Calculated properties

NaYbSe2 (P6_3/mmc) by PET-OMat-S (machine-learned potential) -> ΔHf -1.68 eV/atom
C4H7BrINTe2 (Cc), +1% strain applied along the [001] axis by HSE06 -> calculated lowest direct bandgap 2.792 eV, directionally averaged hole effective mass (harmonic mean) 2.357 m_0, strain energy 0.051 meV atom⁻¹, σ (uniaxial, tension positive) 0.050 GPa
BiVCl6 (R-3), uniaxial [0001] strain of +2%, laterally clamped by BEEF-vdW -> calculated band gap 0.24 eV
Cu2NbVO6 (R3), -3% strain applied along the [0001] axis by r2SCAN0 -> calculated band gap 2.35 eV
MnRu3Al2 (P4/mmm) by LDA (remark: not the ground state; doubtful: it includes the strain energy of another functional's geometry) -> ΔHf -0.37 eV/atom
Ba4Ga (I4/m) by HSE06 -> calculated band gap 0.00 eV
Cd2ZnTe3 (Immm) by AM05 (remark: doubtful: it includes the strain energy of another functional's geometry) -> ΔHf -0.20 eV/atom
chalcopyrite AgGaS2 (I-42d), (110) in-plane biaxial strain of +1.6% by HSE06 -> average volume per atom 22.1 A^3/atom [expt.: unstrained AgGaS2 (I-42d): volume = 21.30 Å³/atom (diffraction)]